At the r²SCAN+U level, BaFe4O7 in Pmmn shows a largest atomic moment of 3.75 μB, a magnetisation of 0.00 T and a lead of parallel spins over the best other order of -226.8 meV per magnetic atom.
According to r2SCAN, Zr<sub>2</sub>Na<sub>5</sub>F<sub>13</sub> in C2/m, No. 12 has a net magnetic moment of 0.0 μB/atom.
At the PBE level, InPt<sub>4</sub>Tm in F-43m, No. 216 shows a formation energy of -0.8 eV/atom.
According to r²SCAN+rVV10, TbAs in Fm-3m, No. 225 (remark: 4f moments left out) has a net magnetic moment of 0.0 μB/atom.
At the r2SCAN level, AlCsF<sub>4</sub> in C2/c, No. 15 shows a calculated least direct gap of 7.51 eV.
At the r²SCAN+D4 level, SbHCl<sub>2</sub> in P2<sub>1</sub>/m, No. 11 shows a calculated least direct gap of 3.17 eV.
At the PBE level, Zn<sub>4</sub>V<sub>2</sub>Ti<sub>3</sub>B<sub>10</sub> in R3m, No. 160 shows a bulk modulus of 168 GPa.
In experiments on NbLiO2 (P63/mmc), the volume is 9.66 Å³/atom (diffraction). According to r2SCAN, NbLiO<sub>2</sub> in P6<sub>3</sub>/mmc, No. 194 has a volume of 10 Å³/atom.